{"compound": "tetragonal perovskite PbTiO3", "system": "(001)-plane biaxial strain: +1%", "method": "PBEsol", "lowest optical phonon at the zone centre (negative if imaginary) [cm⁻¹]": 73.34, "mean electronic relative permittivity": 7.388, "long-wavelength refractive index (mean over directions)": 2.718, "measured": "unstrained PbTiO3 (P4mm): electronic permittivity = 7 (300 K), refractive index = 2.668 (ceramic, at 633 nm, 300 K, ellipsometry)"}